Calculated properties

MgSnCSe (#160), -2.4% uniaxial strain along [11-20]; DFT-LDA; mean atomic volume 21.2 Å3/atom
ordered W0.5Mo0.5S2, freestanding sheet, +3% uniaxial strain in its plane, at right angles to a shortest lattice vector, other dimensions held; TPSS; calculated E_gap 1.57 eV
α-iron, +2% biaxial strain in the (001) plane; EAM (force field); E_strain 6.304 meV atom⁻¹; mean in-plane stress σ_∥ (positive = tensile) 4.351 GPa
sodium lanthanum titanate (#123); GGA-PBE; formation energy -3.06 eV/atom
AgInSn (#8); GGA-PBEsol; mean atomic volume 24.3 Å3/atom
rock-salt CrN (Fm-3m); MACE-MPA-0 (machine-learned potential) (remark: not the ground state); shear modulus (VRH average) 37.54 GPa; E_VRH 103.7 GPa; elastic stiffness c11 320.0 GPa; elastic stiffness c12 58.12 GPa; elastic stiffness c44 10.39 GPa; Poisson's ratio from the Hill-averaged bulk and shear moduli 0.381; vs observed: Young's modulus 400 GPa (298 K); CrN (Fm-3m): C11 540 GPa (film, X-ray diffraction strain analysis of a polycrystalline coating), Poisson's ratio 0.22 (film)
NbCo6Ge3Si3 (#183), +3% shear strain between [0001] and [1-100]; GGA-PBEsol; average distance from each atom to its closest neighbor 2.341 Å; shortest Nb–neighbor distance in the first coordination shell 2.522 Å; maximum distance from Nb to its first-shell neighbors 3.170 Å
FePtNi6 (#225), -4.5% uniaxial strain along [111], other dimensions held; GGA-PBEsol; density of states within about 0.2 eV of the Fermi energy 1.097 states/eV per atom; spin polarisation in the vicinity of the Fermi level -65.08 %; largest atomic spin magnetic moment 2.918 Bohr magnetons; E_strain 34.31 meV atom⁻¹; uniaxial stress σ (positive in tension) -22.93 GPa
HfTaO4 (#166); GGA-PBEsol; mean atomic volume 10.4 Å3/atom
Ta3TiO8 (#71), at 20 GPa; AM05; density of states within about 0.4 eV of the Fermi energy 0.434 states/eV per atom
PdAuSn8 (#21); DFT-LDA; mean atomic volume 23.5 Å3/atom
hawleyite (cadmium sulfide); HSE06@PBE; calculated E_gap 1.90 eV; vs observed: band gap 2.42 eV (sphalerite, 298 K)